compound	space group	case	method	result	measured
monoclinic Al3GaN4	P21	In_Ga, 1 out of 4	PBEsol	calculated max. energy gap near EF 3.223 eV; calculated occupied-unoccupied gap 3.223 eV	Al3GaN4 (alloy, P63mc): band gap = 5.2 eV (film, doped, 295 K, photoluminescence)
monoclinic AlCo2CrY2	C2/m	-	PBEsol+SOC	total magnetic moment per atom 0.35 Bohr magnetons per atom	-
rhombohedral Al2C3Ti4V	R3m	v_Ti^{×} (site 3 of 4), 40-atom host supercell, chemical potentials taken from the elemental phases	r2SCAN	formation energy E_f 4.70 eV	-
(100) monoclinic Pd5Pt surface	C2/m	film thickness 4.5 Å	r2SCAN	surface energy 1.57 J m⁻²	-